First-principles data

Ir3ThB2 (#191); r2SCAN; volume 13.9 Å^3/atom [experiment: volume = 13.84 Å³/atom (diffraction)]
IrOs4Ta2ScB2 (#127); r2SCAN; shear modulus μ 152 GPa; E 389 GPa
K2MgSn (P63/mmc); r2SCAN; volume 36.5 Å^3/atom
CuAg3TeS (#109), (101) face; r²SCAN+rVV10 (remark: perhaps lowered by a distortion); surface energy per unit area 0.40 J/m²
Re4WC2N (#187); r2SCAN; shear modulus μ 252 GPa; E 630 GPa
Ge3S5 (#54); r²SCAN+rVV10; net magnetization 0.00 μB per atom
PtMn2SrTe6 (#6); r2SCAN; density ρ 6.09 g cm⁻³; energy relative to the most stable decomposition products 59 meV/atom; cohesive energy Ec 3.48 eV per atom; density of states at the Fermi energy 0.13 per eV per atom
Ca4P2Te (#122), (100) face; r²SCAN+rVV10; surface energy per unit area 0.84 J/m²
Sr2C2S (#166); HSE06; calculated min. direct gap 4.26 eV
AuGeP (#9); r²SCAN+rVV10; calculated min. direct gap 0.73 eV
In2SiS5 (#5), ISPIN = 1; r²SCAN+rVV10; density ρ 3.71 g cm⁻³; cohesive energy Ec 3.89 eV per atom
Cr4FeLiS8 (#2); r2SCAN; volume 17.0 Å^3/atom